Computed values

TlTaBr6 (I-4) was studied in vdW-DF-cx, where its volumetric mass density equals 5.40 g/cc and its E_hull (compound itself excluded from the hull) equals 20 meV per atom. Within HSE06+D3, Hg3C2H2 (I2_13) is found to have an E_f of 0.7 eV per atom. Ca3CrN3 (Cmcm) was studied in DFT-PBE, where its average volume per atom equals 16 A^3/atom. Experiment gives it a volume of 15.72 Å³/atom (diffraction). Within DFT-r2SCAN, Ta2TcB2 (P4/mbm) is found to have a volumetric mass density of 13.52 g/cc, an E_hull (compound itself excluded from the hull) of -40 meV per atom, a crystal binding energy relative to isolated atoms of 7.71 eV per atom and a density of states at the Fermi level of 0.37 per eV per atom.